DFT results

formula, space group, case, expt., functional, remark, result
Ti3WAl4, #12, -, -, r2SCAN, -, volume per atom 15.7 Å³/atom
TiCoAl, I4mm, -, -, HSE06, -, θD from the mean sound velocity 551.2 K
Li2CdZnSb2, #160, -, -, PET-MAD-S 1.6 (machine-learned potential), -, volume per atom 23.0 Å³/atom
KNaSnF6, #149, on the lattice of KNaTiF6, -, PBEsol, without LO-TO splitting, highest optical phonon frequency at Γ 550 cm-1
Mn2RhIn, #216, on the lattice of Mn2CoIn, -, r2SCAN, -, average nearest-neighbor distance ⟨dNN⟩ 2.672 angstrom; average nearest-neighbor distance at the 8-coordinate Rh site 2.672 angstrom
α-Sn, Fd-3m, -2% uniaxial strain along [110], -, v2-sregTM, -, electronic density of states near the Fermi level (within about 0.2 eV) 0.041 states/eV per atom
Cu2ZnSiS2Te2, C2, -1.5% biaxial strain in the (001) plane, -, PBEsol, -, min. optical phonon freq. at Γ (imag. as negative) 61.80 cm-1
Rb2ZrCl2I4, #12, +1.5% biaxial strain in the (001) plane, -, r2SCAN, -, volume per atom 39.7 Å³/atom
zircon-type LuVO4, -, -, "optical gap 3.76 eV (at an unstated temperature, by optical absorption, on a single crystal)", HSE03, -, theoretical energy band gap 4.20 eV
Nb4AsP3, #5, -1.5% biaxial strain in the (001) plane, -, HSE12s, -, electronic density of states near the Fermi level (within about 0.2 eV) 0.078 states/eV per atom; E_strain 10.95 meV per atom; average of the two in-plane principal stresses (tension taken as positive) -7.614 GPa
SrAs, #71, -, -, HSE06, -, theoretical energy band gap 0.41 eV
YAsTe, P4/nmm, -, -, MACE-MPA-0 (machine-learned potential), -, volume per atom 25.8 Å³/atom
Ti4Pt4In2BiSb, #82, +4.5% uniaxial strain along [110], -, r2SCAN, -, E_strain 18.68 meV per atom; tension-positive uniaxial stress 6.685 GPa
NbMoW, #74, -, -, PBEsol, -, theoretical energy band gap 0.00 eV
RbSr2TaO5, Immm, on the lattice of RbBa2TaO5, -, r2SCAN, -, average nearest-neighbor distance ⟨dNN⟩ 2.297 angstrom; average nearest-neighbor distance at the 7-coordinate Sr site 2.681 angstrom
PTeS, C2/m, -, -, PBEsol, -, volume per atom 23.5 Å³/atom
Zr3TaV4Ge4, #107, -, -, PBEsol, -, min. optical phonon freq. at Γ (imag. as negative) 100.3 cm-1
InB4PSbAs3, P1, -, -, r2SCAN, -, heat of formation 0.08 eV per atom
BaMgAlSn2, I-4m2, -, -, SevenNet-0 (machine-learned potential), -, modulus of rigidity (Hill average) 7.90 GPa; VRH Young's modulus 21.76 GPa; single-crystal elastic constant C11 53.64 GPa; single-crystal elastic constant C12 23.48 GPa; single-crystal elastic constant C13 28.33 GPa; single-crystal elastic constant C33 26.93 GPa
In3Ga3Sb2AsP3, #8, -, -, r2SCAN, -, electron effective mass 0.06 m_e
Ba2AuAs, #225, -, -, BEEF-vdW, -, volume per atom 32.9 Å³/atom
Mo2Co, #140, -, -, HSE06, -, volume per atom 13.6 Å³/atom
La2Ag2SbP, P-6m2, -, -, PET-OMat-S (machine-learned potential), -, heat of formation -0.75 eV per atom
orthorhombic RuB2, -, -1% biaxial strain in the (100) plane, unstrained RuB2 (Pmmn): volume 8.97 Å³/atom (diffraction), r2SCAN, -, volume per atom 8.9 Å³/atom
Pd4Al7In, #215, -, -, TPSS, -, electronic density of states near the Fermi level (within about 0.4 eV) 0.399 states/eV per atom
RuGaGe, #216, -, -, HSE06, -, electronic density of states near the Fermi level (within about 0.2 eV) 0.465 states/eV per atom; mean magnitude of the group velocity on the Fermi surface 8.541 10⁵ m/s
LaTaO4, #141, -, "LaTaO4 (P21/c): highest zone-centre phonon 832 cm⁻¹ (polycrystal, 97.5% dense, infrared reflectivity fit)", r2SCAN, without LO-TO splitting, highest optical phonon frequency at Γ 901 cm-1
AuInPd2, #123, -, -, r2SCAN, -, heat of formation -0.43 eV per atom
Ba2Ca2P2O, #139, -, -, PET-OMAD-S (machine-learned potential), -, min. optical phonon freq. at Γ (imag. as negative) 68.51 cm-1; direction-averaged lattice contribution to the thermal conductivity at 300 K 3.404 W/(m K); in-plane (⊥ c) lattice thermal conductivity at 300 K 4.080 W/(m K); lattice thermal conductivity parallel to c (300 K) 2.051 W/(m K); mean κ_lat of the monoisotopic crystal at T = 300 K 3.427 W/(m K)
Fe7Ni, #166, -, -, EAM (force field), -, min. optical phonon freq. at Γ (imag. as negative) 135.1 cm-1
CsBaSbBr6, #149, -, -, MS-PBEl, -, heat of formation -1.50 eV per atom
K2LiInF6, Fm-3m, -, -, revTPSS, -, theoretical Eg (direct) 5.842 eV